DFT results

compound; symmetry; case; theory; remark; result; observed
ZnCoSb; F-43m, #216; -; DFT (LDA); -; "density of states within about 0.2 eV of the Fermi level 0.678 states/eV per atom; mean Fermi velocity 5.780 10⁵ m/s"; -
K4RbCsTe2H2; I4/mmm, #139; uniaxial strain ε = -1.5% along [110]; DFT-r2SCAN; without LO-TO splitting; highest zone-center phonon frequency 876 cm⁻¹; -
BiInO2; R-3m, #166; -; DFT-HSE06; -; density of states within about 0.2 eV of the Fermi level 0.131 states/eV per atom; -
SnInYSrO6; R3, #146; -; DFT (LDA); doubtful; hole mass (harmonic mean over directions) 2.471 m_e; -
SiGe; P3m1, #156; (0001) biaxial strain, ε = +1.5%; DFT-r2SCAN; -; calculated smallest direct gap 0.750 eV; -
rock salt TiN; -; (111) biaxial strain, ε = -1%; MEAM (force field); -; lowest optical phonon at the zone centre (negative if imaginary) 554.6 cm⁻¹; -
AlCoIrHf; F-43m, #216; -; DFT-r2SCAN; -; lowest optical phonon at the zone centre (negative if imaginary) 166.2 cm⁻¹; -
SnGe2C; R3m, #160; -; PET-OMAD-S (machine-learned potential); -; bulk modulus 89 GPa; -
Al3In5As8; Cm, #8; -; MACE-MPA-0 (machine-learned potential); -; formation energy -0.3 eV per atom; -
monoclinic Cu2SiS3; Cc; +5.4% shear strain between [010] and [100]; DFT-r2SCAN; -; lowest optical phonon at the zone centre (negative if imaginary) 69.12 cm⁻¹; -
LaFBr2; P63/mmc, #194; uniaxial strain ε = -0.75% along [11-20]; DSH; -; calculated band gap 6.4 eV; -
Ga3InN4; R3m, #160; shear strain of +2.25% between the [1-100] and [11-20] directions; SevenNet-0 (machine-learned potential); -; lowest optical phonon at the zone centre (negative if imaginary) 76.29 cm⁻¹; -
AgBaSi; P63/mmc, #194; in the BaCuSi lattice; DFT-r2SCAN; -; "resistivity from phonons at 300 K (in the basal plane) 21.59 μΩ cm; resistivity from phonons at 300 K (along c) 166.5 μΩ cm; electron-phonon coupling constant λ 0.560; electrons' mean free path at 300 K 5.177 nm"; -
SnNiF6; R-3, #148; at 5 GPa; DFT-r2SCAN; without LO-TO splitting; highest zone-center phonon frequency 621 cm⁻¹; -
InMg3N3; P4/mmm, #123; -; DFT-HSE06; -; formation energy -0.2 eV per atom; -
GeSb2Se4; R-3m; -2.25% uniaxial strain along [0001]; DFT (LDA); -; volume 24 Å³ per atom; -
InAl3Te4; P63mc; -; r2SCAN+D3(BJ); -; formation energy -0.4 eV per atom; -
thortveitite (Sc2Si2O7); C2/m; -; PET-OMAD-S (machine-learned potential); -; elastic Debye temperature 669.6 K; -
Sc3As2S; Immm, #71; (100)-plane biaxial strain: -3%, cell clamped out of plane; DFT-HSE06; -; lowest optical phonon at the zone centre (negative if imaginary) 119.8 cm⁻¹; -
VLi3Te4; P-43m, #215; -; HISS; -; "elastic constant C44 1.69 GPa; Poisson's ratio (Hill average) 0.314"; -
Na3PSe3S; R3m, #160; -; DFT-PBEsol; -; volume 23 Å³ per atom; -
Ga2Hf4CN; P-3m1, #164; -; DFT-HSE06; doubtful: the average over energy may be far from the value at the Fermi level itself, and can even change the other way; density of states within about 0.2 eV of the Fermi level 0.266 states/eV per atom; -
GaTiO3; R-3, #148; -; PBEsol+DMFT; -; "largest lasting moment of a d shell in the paramagnet 0.612 μB; largest instantaneous moment of a d shell 1.348 μB; mass enhancement of the quasiparticles 2.228"; -
hcp Al; P63/mmc, #194; -; DFT-PBEsol; -; "density of states within about 0.2 eV of the Fermi level 0.411 states/eV per atom; mean Fermi velocity 15.07 10⁵ m/s; Drude plasma energy (mean over directions) 12.77 eV; Drude plasma energy (in the basal plane) 12.53 eV; Drude plasma energy (along c) 13.23 eV; resistivity times mean free path, ρλ (mean over directions) 4.761 10⁻¹⁶ Ω m²"; Al (Fm-3m): plasma energy 12.3 eV (Drude fit to optical data), plasma energy 14.8 eV, plasma energy 15.3 eV (Drude fit to optical data), product of resistivity and mean free path 7.6 10⁻¹⁶ Ω m² (single crystal, by Fuchs' model, residual resistivity against thickness)